DFT results

crystal, space group, case, theory, volume [Å³/atom], lab value
In₃AlNAs₃, No. 8, -, DFT (PBEsol), 23.0, -
3R-CuCNS, -, -, PET-MAD-S 1.6 (machine-learned potential), 17.0, CuCNS (Pbca): volume = 16.53 Å³/atom (diffraction)
AgCuAlGaTe4, I-4, -, hybrid DFT (HSE06), 29.2, -
Cd₃S₂Se, No. 157, -, DFT (PBEsol), 25.8, -
BeLiVO₄, No. 82, (100) in-plane biaxial strain of +0.75%, optB88-vdW, 11.2, -
Y₂Co₂In, No. 71, -, DFT (r2SCAN), 20.6, -
Al4P3Sb, P3m1, -, DFT (PBEsol), 22.4, -
SnGe₃S₂Se₂, No. 160, (0001) in-plane biaxial strain of -1.5%, PET-OMat-S (machine-learned potential), 23.6, -